{"formula": "t-tellurium", "case": "under uniaxial strain of +1.2% in the [0001] direction", "xc": "r²SCAN", "remark": "without LO-TO splitting", "highest zone-center phonon frequency [cm-1]": 140, "measured": "unstrained Te (trigonal, P3121): highest zone-centre phonon 140 cm⁻¹ (300 K, Raman scattering)"}
{"formula": "PtAg2H2", "sg": "#71", "xc": "PET-MAD-S 1.6 (machine-learned potential)", "remark": "without LO-TO splitting", "highest zone-center phonon frequency [cm-1]": 1993}
{"formula": "TaWSe4", "sg": "P-6m2", "xc": "rVV10", "remark": "without LO-TO splitting", "highest zone-center phonon frequency [cm-1]": 278}
{"formula": "InAs (indium(III) arsenide)", "case": "ε_biax = +2% in the (001) plane", "xc": "PET-OMat-S (machine-learned potential)", "remark": "without LO-TO splitting", "highest zone-center phonon frequency [cm-1]": 194, "measured": "unstrained InAs (F-43m): highest zone-centre phonon 217 cm⁻¹ (at room temperature, by Raman scattering)"}
{"formula": "Ho2O2S", "sg": "P-3m1", "xc": "MACE-MPA-0 (machine-learned potential)", "remark": "without LO-TO splitting", "highest zone-center phonon frequency [cm-1]": 438}
{"formula": "SnGeSe2", "case": "sheet, +1% uniaxial strain along a shortest lattice vector", "xc": "LDA", "remark": "without LO-TO splitting", "highest zone-center phonon frequency [cm-1]": 226}
{"formula": "RuPt", "sg": "#123", "xc": "r²SCAN", "remark": "without LO-TO splitting", "highest zone-center phonon frequency [cm-1]": 205}
{"formula": "GeSc3SbSe7", "sg": "#156", "xc": "rVV10", "remark": "without LO-TO splitting", "highest zone-center phonon frequency [cm-1]": 267}
{"formula": "SrCa2F6", "sg": "#139", "case": "ε_biax = +2% in the (001) plane", "xc": "PBE", "remark": "without LO-TO splitting", "highest zone-center phonon frequency [cm-1]": 378}
{"formula": "CaPb3I8", "case": "2D slab, biaxial in-plane strain ε = +1.5%", "xc": "PBE", "remark": "without LO-TO splitting", "highest zone-center phonon frequency [cm-1]": 158}
{"formula": "RuRhAl2", "sg": "#225", "case": "in the RuCoAl2 lattice", "xc": "MACE-MPA-0 (machine-learned potential)", "remark": "without LO-TO splitting", "highest zone-center phonon frequency [cm-1]": 380}
{"formula": "Ru2P (diruthenium phosphide)", "sg": "#225", "xc": "PBEsol", "remark": "without LO-TO splitting", "highest zone-center phonon frequency [cm-1]": 370}
{"formula": "Sb2S2Te", "sg": "#139", "case": "under an applied pressure of 4 GPa", "xc": "PET-OMat-S (machine-learned potential)", "remark": "without LO-TO splitting", "highest zone-center phonon frequency [cm-1]": 290}
{"formula": "TaO2F (tantalum dioxide fluoride)", "sg": "#123", "case": "under uniaxial strain of -2.4% in the [001] direction", "xc": "PBE", "remark": "without LO-TO splitting", "highest zone-center phonon frequency [cm-1]": 554}
{"formula": "La2CrO4", "sg": "#139", "xc": "SevenNet-l3i5 (machine-learned potential)", "remark": "without LO-TO splitting", "highest zone-center phonon frequency [cm-1]": 682}
{"formula": "α-PbO2-type germanium oxide", "sg": "#60", "xc": "PBEsol", "remark": "without LO-TO splitting", "highest zone-center phonon frequency [cm-1]": 784, "measured": "GeO2 (rutile-type, P42/mnm): highest zone-centre phonon 873 cm⁻¹ (300 K, micro-Raman spectroscopy)"}
{"formula": "L10 PdPt", "xc": "revPBE", "remark": "without LO-TO splitting", "highest zone-center phonon frequency [cm-1]": 202}
{"formula": "B2 CoAl", "sg": "Pm-3m", "case": "at 10 GPa", "xc": "revPBE", "remark": "without LO-TO splitting", "highest zone-center phonon frequency [cm-1]": 350}
{"formula": "P2Se3 (diphosphorus triselenide)", "sg": "#14", "xc": "PBE+D3(BJ)", "remark": "without LO-TO splitting", "highest zone-center phonon frequency [cm-1]": 363}
{"formula": "CuLaC2O6", "sg": "R-3", "xc": "SevenNet-0 (machine-learned potential)", "remark": "without LO-TO splitting", "highest zone-center phonon frequency [cm-1]": 1357}
{"formula": "GeBiSbSe4", "sg": "#119", "xc": "PBE", "remark": "without LO-TO splitting", "highest zone-center phonon frequency [cm-1]": 130}
{"formula": "InP (indium(III) phosphide)", "xc": "PBEsol+D3", "remark": "without LO-TO splitting", "highest zone-center phonon frequency [cm-1]": 305, "measured": "highest zone-centre phonon 302 cm⁻¹ (zinc blende, confocal micro-Raman)"}
{"formula": "In3Sb3SeTe8", "sg": "#8", "xc": "PET-OMat-S+D3(BJ) (machine-learned potential)", "remark": "without LO-TO splitting", "highest zone-center phonon frequency [cm-1]": 164}
{"formula": "OsRuAl4", "sg": "#12", "case": "+2.4% shear, axes [010] and [100]", "xc": "PBEsol", "remark": "without LO-TO splitting", "highest zone-center phonon frequency [cm-1]": 460}